Computed values

HSE06 hybrid DFT gives monoclinic Pb2CdTeO6 in P2_1/c a theoretical smallest direct band-gap energy Eg,dir of 3.40 eV, a theoretical band gap including spin-orbit coupling of 3.28 eV, a density ρ of 8.74 g/cm3 and an energy above the convex hull of competing phases of 29 meV/atom. In the lab, Pb2CdTeO6 (monoclinic) shows a density of 8.932 g/cm³ (calculated from X-ray cell). HSE06 hybrid DFT predicts that orthorhombic Zn2NBr in Pnma has a theoretical smallest direct band-gap energy Eg,dir of 3.45 eV and a theoretical band gap including spin-orbit coupling of 3.40 eV. In the lab, Zn2NBr (Pna21) shows a band gap of 3.28 eV. HSE06 hybrid DFT gives monoclinic Sb2OF8 in P2/c a theoretical smallest direct band-gap energy Eg,dir of 4.65 eV. HSE06 hybrid DFT predicts that orthorhombic BaNb2O6 in Pmma has a theoretical smallest direct band-gap energy Eg,dir of 3.89 eV. In experiments on BaNb2O6 (C2221), the band gap is 3.84 eV (powder, diffuse reflectance). HSE06 hybrid DFT predicts that monoclinic La2Te4O11 in C2/c has a theoretical smallest direct band-gap energy Eg,dir of 4.87 eV. r2SCAN meta-GGA predicts that hexagonal perovskite Ba8CoNb6O24 has a theoretical smallest direct band-gap energy Eg,dir of 1.46 eV. HSE06 hybrid DFT predicts that AgAlSnSe4 in I-4 has a theoretical smallest direct band-gap energy Eg,dir of 1.98 eV and a theoretical band gap including spin-orbit coupling of 1.89 eV. Measurements on AgAlSnSe4 (tetragonal) find a band gap of 1.85 eV. HSE06 hybrid DFT gives orthorhombic perovskite BaPbO3 a theoretical smallest direct band-gap energy Eg,dir of 0.53 eV and a theoretical band gap including spin-orbit coupling of 0.51 eV. HSE06 hybrid DFT gives rhombohedral BaCa2V2O8 in R-3 a theoretical smallest direct band-gap energy Eg,dir of 5.44 eV. HSE06 hybrid DFT predicts that monoclinic Ag3MgF6 in P2_1/c has a theoretical smallest direct band-gap energy Eg,dir of 1.66 eV. HSE06 hybrid DFT gives tetragonal RbLaTa2O7 in P4/mmm a theoretical smallest direct band-gap energy Eg,dir of 4.07 eV, a theoretical band gap including spin-orbit coupling of 3.86 eV, a density ρ of 6.84 g/cm3 and an energy above the convex hull of competing phases of 16 meV/atom. Measurements on RbLaTa2O7 (P4/mmm) find an optical gap of 3.88 eV (roughly, at an unstated temperature, from a Tauc plot, on a powder). HSE06 hybrid DFT gives orthorhombic TlIn2GaSe4 in I222 a theoretical smallest direct band-gap energy Eg,dir of 0.70 eV and a theoretical band gap including spin-orbit coupling of 0.59 eV.